DFT results

Sn2Ge2STeSe2 (Pm)
functional: evGW0@PBEsol
calculated band gap: 1.0 eV

FrHgNaS2 (I-4m2, No. 119)
functional: TPSS
hole mass (harmonic mean over directions): 0.524 m_e

As2Hg3In3PSe3 (Cm, No. 8), under biaxial strain of +4.5% in the (010) plane
functional: PET-MAD-S 1.6 (machine-learned potential)
energy relative to the unstrained cell: 34.09 meV/atom
mean in-plane stress, positive in tension: 4.118 GPa

IrRh (R-3m)
functional: LDA
volume: 14 Å³ per atom

AsGa2Te (R-3m, No. 166)
functional: PBEsol
elastic Debye temperature: 279.5 K

GaNaSTe (Cc, No. 9)
functional: r²SCAN
electron effective mass: 0.28 electron masses

LiCdPTe4 (I-4)
functional: BEEF-vdW
formation energy: -0.2 eV per atom

TiMo3S4Te4 (P3m1), +1% uniaxial strain along [11-20]
functional: optB88-vdW
density of states within about 0.4 eV of the Fermi level: 0.373 states/eV per atom

Cu2GeS2Se (Imm2, No. 44)
functional: r²SCAN
density of states within about 0.2 eV of the Fermi level: 0.038 states/eV per atom

Al2CuO4 spinel
functional: r²SCAN
remark: doubtful: the cell's symmetry or starting geometry may have kept it from a lower structure
volume: 9 Å³ per atom
measured: volume 9.40 Å³/atom (diffraction)

Au2BaPbTe4 (I222, No. 23)
functional: PET-MAD-S 1.6 (machine-learned potential)
remark: without LO-TO splitting
highest zone-center phonon: 176 cm⁻¹

Zr7TiN4 (Imm2)
functional: PET-OMat-S (machine-learned potential)
highest zone-centre vibration of the computed cell: 523.9 cm⁻¹
energy of mixing from Zr2N and Ti2N in the P42/mnm structure: 20.86 meV/atom